Crystal, Space group, Functional, Result, observed
FeCo3AlSi, P3m1, r2SCAN meta-GGA, frequency of the highest optical mode at q = 0 neglecting LO–TO splitting 377 cm^-1, -
MnPo, P63/mmc, r2SCAN meta-GGA, frequency of the highest optical mode at q = 0 neglecting LO–TO splitting 169 cm^-1; relative contribution of the strongest band to the total infrared intensity 73 %; maximum IR mode intensity 445 km/mol per formula unit; total IR intensity per unit volume 11.31 km/mol per Å³; position of the strongest IR band 117 cm^-1, -
scheelite-type HfSiO₄, No. 88, r2SCAN meta-GGA, frequency of the highest optical mode at q = 0 neglecting LO–TO splitting 900 cm^-1; position of the strongest Raman peak between 120 and 400 cm⁻¹ 341 cm^-1; Raman efficiency of the most intense line between 120 and 400 cm⁻¹ 17.5 10⁻⁹ per cm and steradian; Raman area ratio A_peak/A_total (strongest peak within 120–400 cm⁻¹ over full spectrum) 10 %; total Raman scattering efficiency in the 120–400 cm⁻¹ range (excluding LO modes) 36.9 10⁻⁹ per cm and steradian, HfSiO4 (I41/amd): highest zone-centre phonon 1018 cm⁻¹ (Raman spectroscopy)
Sc3TiN4, Cmmm, r2SCAN meta-GGA, frequency of the highest optical mode at q = 0 neglecting LO–TO splitting 674 cm^-1, -
LiAuGe₂Cl₆, No. 148, r2SCAN meta-GGA, frequency of the highest optical mode at q = 0 neglecting LO–TO splitting 391 cm^-1; Raman efficiency of the most intense line between 120 and 400 cm⁻¹ 230.9 10⁻⁹ per cm and steradian; Raman area ratio A_peak/A_total (strongest peak within 120–400 cm⁻¹ over full spectrum) 26 %; total Raman scattering efficiency in the 120–400 cm⁻¹ range (excluding LO modes) 741.6 10⁻⁹ per cm and steradian, -
DyNiB₄, No. 55, r2SCAN meta-GGA, frequency of the highest optical mode at q = 0 neglecting LO–TO splitting 923 cm^-1; lowest optical phonon frequency 90 cm^-1; r.m.s. frequency √⟨ω²⟩ of the vibrational modes 510 cm^-1, -
YMg7Zr2, P-6m2, r2SCAN meta-GGA, frequency of the highest optical mode at q = 0 neglecting LO–TO splitting 267 cm^-1; lowest optical phonon frequency 30 cm^-1; frequency of Y vibrating in phase with its periodic images 68 cm^-1, -
3R-LaCuO₂, -, r2SCAN+U, frequency of the highest optical mode at q = 0 neglecting LO–TO splitting 637 cm^-1; relative contribution of the strongest band to the total infrared intensity 60 %; maximum IR mode intensity 1325 km/mol per formula unit; total IR intensity per unit volume 30.38 km/mol per Å³; position of the strongest IR band 280 cm^-1, "highest zone-centre phonon 652 cm⁻¹ (3-layer polytype, powder, Raman)"
CsZnScS₃, No. 160, r2SCAN+rVV10, frequency of the highest optical mode at q = 0 neglecting LO–TO splitting 379 cm^-1; position of the strongest IR band 230 cm^-1; relative contribution of the strongest band to the total infrared intensity 60 %; maximum IR mode intensity 1583 km/mol per formula unit; total IR intensity per unit volume 18.81 km/mol per Å³, -